| crystal | symmetry | method | result | measured |
|---|---|---|---|---|
| BaHo2ZnO5 | Pnma | r²SCAN | electronic contribution to the dielectric constant 4.21 | - |
| A15 V3Ir | - | HSE06 | formation energy -0.62 eV per atom | - |
| Y3Sc2Al3O12 | Ia-3d | vdW-DF2 | formation energy -3.80 eV per atom | - |
| uraninite (uranium(IV) oxide) | - | r²SCAN | bulk modulus 200 GPa | bulk modulus 207 GPa (uraninite, isothermal, static compression) |
| 1:2 ordered perovskite barium magnesium tantalate | - | HSE06 | unit-cell edge length a 5.773 Å; cell length c 7.095 Å | a = 5.773, c = 7.094 Å (hexagonal perovskite, B-site ordered, ceramic, powder XRD) |
| olivine cobalt(II) orthosilicate | - | BLYP | unit-cell edge length a 10.529 Å; lattice parameter b 6.044 Å; cell length c 4.875 Å | a = 10.302, b = 6.003, c = 4.782 Å (diffraction, on the paper's own axes) |
| α-MoSi2 | I4/mmm | BLYP | volume per atom 14.2 Å³/atom | volume 13.42 Å³/atom (diffraction) |
| EuCd2P2 | P-3m1 | BLYP | unit-cell edge length a 4.453 Å; cell length c 7.311 Å | a = 4.325, c = 7.177 Å (trigonal CaAl2Si2-type, 298 K, XRD) |
| CsCl-type zirconium cobalt | - | AM05 | spin moment at the Zr site 0.00 Bohr magnetons; spin moment at the Co site 0.00 Bohr magnetons | - |
| bcc niobium metal | - | r²SCAN+rVV10 | bulk modulus 180 GPa | bulk modulus 171 GPa (isothermal, K' fixed at ultrasonic value, high-pressure X-ray diffraction) |
| copper oxysulfate | C2/m, #12 | B3LYP | formation energy -1.08 eV per atom | formation enthalpy -917 kJ/mol (powder, 298.15 K, HCl solution calorimetry) |
| dicalcium nitride | R-3m, #166 | PBE | bulk modulus 34 GPa | bulk modulus 48.9 GPa (powder, synchrotron XRD in a diamond anvil cell without pressure medium) |
| chromium difluoride | P21/c, #14 | rev-vdW-DF2 | formation energy -2.29 eV per atom | formation enthalpy -757 kJ/mol (298 K) |
| clausthalite (lead(II) selenide) | - | BLYP | bulk modulus 40 GPa | bulk modulus 54 GPa (cubic, from single-crystal elastic constants) |
| strontium yttrium tantalate | P21/c, #14 | B3LYP | theoretical direct gap Eg^dir 5.81 eV | optical gap 4.7 eV (at room temperature, from the onset of optical absorption) |
| K | Im-3m | rVV10 | bulk modulus 4 GPa | bulk modulus 3.2 GPa (experimental value quoted from Kittel's table) |